First-principles data

WC predicts that Mg6N2PSb (P4/mmm, tetragonal) (uniaxially strained by -3.6% along [110]) has a theoretical direct gap Eg,dir of 1.037 eV. PBEsol gives Mg10LiPb (P-62m) a theoretical Eg of 0.00 eV. PET-OMat-S (machine-learned potential) predicts that Li2TeO3 (lithium tellurite) (Cc, monoclinic) (+1% biaxial (100) strain at constant perpendicular cell length) has an E_strain of 0.880 meV atom⁻¹ and a mean biaxial stress (tension positive) of 1.012 GPa. PET-OMat-S (machine-learned potential) predicts that CdZn2O3 (P63mc, hexagonal) has a Hill shear modulus of 33.15 GPa, an E_Hill of 90.48 GPa, an elastic constant C11 of 151.6 GPa, an elastic constant C12 of 85.30 GPa, an elastic constant C13 of 86.31 GPa and an elastic constant C33 of 188.4 GPa. SCAN gives ZrMoSi2 (R-3m, rhombohedral) a formation energy of -0.21 eV/atom. PBEsol gives ordered Ta0.5Nb0.5P (Pmm2, orthorhombic) (remark: doubtful) a Fermi velocity averaged over the Fermi surface of 3.361 10⁵ m/s. PET-OMat-S (machine-learned potential) predicts that Pt2Si (Pnnm) has a volume per atom of 15.6 Å3/atom. When Pt2Si (I4/mmm) is measured, the volume is 15.49 Å³/atom (diffraction). r²SCAN gives CdHgZn3S5 (R3m, rhombohedral) a conduction-band effective mass of 0.16 mₑ. HSE06@PBE gives silicon clathrate VIII a theoretical Eg of 1.87 eV. In the lab, Si (phase not stated) shows a band gap of 1.1 eV (indirect, bulk). PBE gives Ru2GeSi (P21) (-1.6% uniaxial strain along [010]) a distance from Ru to its farthest first-shell neighbor of 2.980 Å and an average transverse strain of 0.594 %. PBE gives FeNiSi2 (P21) (+3% uniaxial strain along [100], other dimensions held) an average distance from each atom to its closest neighbor of 2.321 Å, a minimum distance from Si to its nearest neighbors of 2.304 Å and a distance from Si to its farthest first-shell neighbor of 2.851 Å. rigid-ion Morse (force field) predicts that ZnSiO3 (C2/m) (-1.5% uniaxial strain along [010]) (remark: doubtful: it relaxed to a cell whose proportions differ from the given one's by over 8%) has a volume per atom of 10.8 Å3/atom. In experiments on unstrained ZnSiO3 (C2/c), the volume is 11.05 Å³/atom (diffraction). HSE06@PBE gives BaPbHf2O6 (P4/mmm) a theoretical direct gap Eg,dir of 4.939 eV. PBE gives SrTiO3 (Imma) (-0.8% biaxial strain in the (001) plane) an E_strain of 1.810 meV atom⁻¹ and a mean biaxial stress (tension positive) of -2.737 GPa. LDA predicts that a 2D sheet of CuCl (copper(I) chloride) (remark: doubtful) has a harmonic mean of the directional hole effective masses of 2.113 mₑ. PBEsol predicts that AuCu5I6 (P3m1) (-2% biaxial strain in the (11-20) plane) has a unit cell dimension a of 4.209 Å, a c of 20.79 Å, a density of 6.503 g/cm^3, an average distance from each atom to its closest neighbor of 2.579 Å, a minimum distance from Cu to its nearest neighbors of 2.558 Å and a distance from Cu to its farthest first-shell neighbor of 2.590 Å.